DFT results

r2SCAN+rVV10 run on Fe2RuCo3Ga6 in C2/m, #12 (remark: doubtful) finished: net magnetic moment = 0.23 μB per atom
PET-OMat-S (machine-learned potential) run on CsCl-type CoGa finished: volume = 12.0 Å³ per atom [observed: volume 11.92 Å³/atom (diffraction)]
CAM-B3LYP run on CsRbCdZnF6 in F-43m finished: computed band gap = 8.86 eV
EV93 run on CdIn2SiO6 in R3, #146, biaxial ε∥ = +0.75%, (0001) plane finished: mean electronic relative permittivity = 4.329, long-wavelength refractive index (mean over directions) = 2.080, birefringence (extraordinary less ordinary index) = -0.064
r²SCAN run on WMoSi2C4 in P3m1, #156 finished: lowest optical phonon at the zone centre (negative if imaginary) = 81.23 cm⁻¹
r²SCAN run on Co2ZnGe in Cmmm finished: volume = 11.5 Å³ per atom
GGA-PBEsol run on Ta2Mo2CN3 in Pm, #6 finished: resistivity at 300 K = 23.7 μΩ cm
r2SCAN+rVV10 run on graphite (C) in P63/mmc, started as P63/mmc finished: volume = 8.7 Å³ per atom [observed: volume 8.82 Å³/atom (diffraction)]
PET-MAD-S 1.6 (machine-learned potential) run on ScAl5N6 in P-4m2, #115, biaxial ε∥ = -0.8%, (110) plane finished: mean lattice thermal conductivity at 300 K = 114.7 W/(m K), lattice thermal conductivity across the c axis at 300 K = 142.0 W/(m K), lattice thermal conductivity along the c axis at 300 K = 60.14 W/(m K), mean lattice thermal conductivity at 300 K with a single isotope of each element = 114.8 W/(m K)
vdW-DF-C09 run on tetradymite (Bi2Te2S) in R-3m finished: lowest optical phonon at the zone centre (negative if imaginary) = 46.39 cm⁻¹
HSE run on Ca2Cu2AsSb in P-6m2, #187, biaxial ε∥ = -1.2%, (10-10) plane finished: energy relative to the unstrained cell = 2.474 meV/atom, mean in-plane stress, positive in tension = -1.530 GPa
r²SCAN run on Mg2Pb2SnS5 in R3m, #160 finished: volume = 22.6 Å³ per atom
HSE12 run on CaTiIr2 in P4/mmm, #123 finished: density of states within about 0.2 eV of the Fermi level = 0.269 states/eV per atom
HSE run on Zr2TiHfN4 in P3m1, #156 finished: formation energy = -1.73 eV per atom
BEEF-vdW run on YHfNb2Ge2 in P4mm finished: formation energy = -0.57 eV per atom
PET-OMAD-S (machine-learned potential) run on CaLiAs in I4/mmm, #139 finished: elastic constant C44 = 18.53 GPa, Poisson's ratio (Hill average) = 0.230, longitudinal speed of sound in a polycrystal = 4.991 km/s, transverse speed of sound in a polycrystal = 2.957 km/s, elastic Debye temperature = 353.0 K
PET-MAD-S 1.6 (machine-learned potential) run on CdZn5S4Te2 in P3m1, #156 (remark: without LO-TO splitting) finished: highest zone-center phonon frequency = 331 cm⁻¹
r²SCAN run on LuAgOS in Cmme, #67, same cell size and shape as LuAuOS (remark: without LO-TO splitting) finished: highest zone-center phonon frequency = 536 cm⁻¹
HSE06+D3(BJ) run on Sr3Bi2O4Te2 in R-3m finished: formation energy = -1.73 eV per atom
optB88-vdW run on Sc3GeSe2 in Immm, #71 finished: lowest optical phonon at the zone centre (negative if imaginary) = 101.2 cm⁻¹
GGA-PBEsol run on Ag5H3F2 in C2/m (remark: without LO-TO splitting) finished: highest zone-center phonon frequency = 813 cm⁻¹
GGA-PBEsol run on Y2S3 in P-3m1 finished: density = 4.035 g/cm³, mean distance to the nearest neighbour = 2.700 Å, lattice constant a = 4.300 Å, lattice constant c = 7.043 Å, mean distance from the S site to its first shell of neighbours = 2.814 Å [observed: Y2S3 (monoclinic, P21/m): density 3.87 g/cm³ (theoretical density)]
GGA-PBEsol run on Mo6PtIr in Pm-3 finished: bulk modulus = 297 GPa
DFT-LDA run on NbWMo2 in F-43m, #216 finished: density of states within about 0.2 eV of the Fermi level = 0.483 states/eV per atom, mean Fermi velocity = 7.284 10⁵ m/s
GGA-PBEsol run on Sr2TiNbO6 in I4/m, #87 finished: density of states within about 0.2 eV of the Fermi level = 0.212 states/eV per atom, shear modulus (Hill average) = 70.01 GPa, Young's modulus (Hill average) = 185.8 GPa, elastic constant C11 = 291.0 GPa, elastic constant C12 = 111.0 GPa, elastic constant C13 = 113.1 GPa
r2SCAN+rVV10 run on CdTiTeO6 in P312, #149 finished: mean electron effective mass = 0.51 electron masses
r2SCAN+SOC run on Cs2K3NaH4F2 in C2 finished: volume = 23.4 Å³ per atom
HSE run on LiZrRuBi in F-43m finished: computed smallest direct gap = 1.601 eV
rev-vdW-DF2 run on CrSi2 in Fddd, #70, biaxial ε∥ = +2%, (001) plane finished: lowest optical phonon at the zone centre (negative if imaginary) = 169.8 cm⁻¹
TM run on HfTi2PtAu2Al3 in Amm2, #38 finished: formation energy = -0.62 eV per atom
PET-OMat-S (machine-learned potential) run on Pt2Rh3Au4 in Fmm2, #42 finished: formation energy = 0.13 eV per atom
GGA-PBEsol run on MoRu3Si2 in P4/mmm, #123 finished: lowest optical phonon at the zone centre (negative if imaginary) = 87.52 cm⁻¹